[rVV10] C₄H₈N₃O₄As (space group P1), pressurized to 1 GPa: theoretical smallest direct gap = 3.373 eV
[DFT-HSE06] ordered Sn₀.₁₂₅Ge₀.₁₂₅Si₀.₇₅ (space group I4̄), (100) in-plane biaxial strain of +1.2%: theoretical smallest direct gap = 1.103 eV, hole mass (harmonic mean over directions) = 0.189 m_e, energy relative to the unstrained cell = 3.064 meV/atom, mean in-plane stress, positive in tension = 1.856 GPa
[DFT-HSE06] GeZrF6 (space group Cmme): theoretical smallest direct gap = 6.014 eV, median energy of the optical transitions = 10.79 eV
[sX-LDA] alpha-cristobalite SiO₂ (space group P4₁2₁2), under +4.5% shear between [001] and [100] (remark: doubtful: the cell may not be fully relaxed): theoretical smallest direct gap = 7.040 eV, hole mass (harmonic mean over directions) = 2.023 m_e [measured: unstrained SiO2 (P42/mnm): optical gap = 8.75 eV (single crystal, 290 K, optical absorption threshold)]
[HSE12s] ordered ZnSn₀.₇₅Si₀.₂₅P₂ (space group C2), (001) in-plane biaxial strain of +2.4%: theoretical smallest direct gap = 1.742 eV
[PBE0] calcium scandium oxide (CaSc₂O₄) (space group Pnma), +4.5% strain applied along the [010] axis: theoretical smallest direct gap = 5.940 eV
[DFT-HSE06] CaSnC₂O₆ (space group R3̄): theoretical smallest direct gap = 4.840 eV, median energy of the optical transitions = 8.799 eV
[M08-SO] CTe₂ (space group P4₂/mnm): theoretical smallest direct gap = 3.790 eV
[GW (G0W0@r²SCAN)] Cs2Rb2KCuSb2 (space group R-3m), +2% biaxial strain in the (10-10) plane: theoretical smallest direct gap = 1.572 eV
[evGW0@r²SCAN] ordered Y₃Sc₀.₅In₀.₅N₄ (space group P2/m), +1.6% axial strain along [100] at fixed cross-section: theoretical smallest direct gap = 1.096 eV
[vdW-DF2] AlSiO₃ (space group P3̄1m), ε_biax = +1.5% in the (0001) plane, all other strains zero: theoretical smallest direct gap = 4.781 eV
[HSE06@PBE] cesium platinum iodide (Cs₂PtI₆) (space group Fm3̄m): theoretical smallest direct gap = 1.303 eV [measured: band gap = 1.3 eV (powder, experimental gap)]
[evGW@r²SCAN] lithium cadmium indium selenide (LiCd₂InSe₄) (space group I4̄2m): theoretical smallest direct gap = 2.511 eV
[r²SCAN+rVV10] B₂Se₃ (space group P3₁21): theoretical smallest direct gap = 1.983 eV
[HSE12] hafnium tin selenide (Hf₂SnSe₆) (space group P3̄1m): theoretical smallest direct gap = 1.276 eV
[HSE06+D3(BJ)] C₁₁H₁₇NO₃ (space group P1): theoretical smallest direct gap = 5.694 eV
[DFT-HSE06] CdS (space group P3m1): theoretical smallest direct gap = 2.130 eV [measured: CdS (hexagonal, P63mc): band gap = 2.42 eV]
[GW (G0W0@PBE)] AsCl₃ (space group R3̄): theoretical smallest direct gap = 6.532 eV
[HSE06+D3] C₄H₆N₂S₂Sn (space group Pmmn), pressurized to 2 GPa: theoretical smallest direct gap = 4.894 eV
[GW (G0W0@r²SCAN)] ordered Mg₀.₅Zn₀.₅S₀.₅Se₀.₅ (space group Pm), (001) in-plane biaxial strain of +0.8%: theoretical smallest direct gap = 3.644 eV
[evGW0@r²SCAN] CH₄N₂Se (space group P4/nmm), pressurized to 2 GPa: theoretical smallest direct gap = 6.671 eV
[optB88-vdW] Sn4H8N2S2 (space group C2/c): theoretical smallest direct gap = 1.857 eV
[DFT-HSE06] cesium potassium gold arsenide (Cs₃K₂AuAs₂) (space group R3̄m): theoretical smallest direct gap = 1.863 eV
[r²SCANh] Ge2SeTe (space group Pmn21): theoretical smallest direct gap = 1.179 eV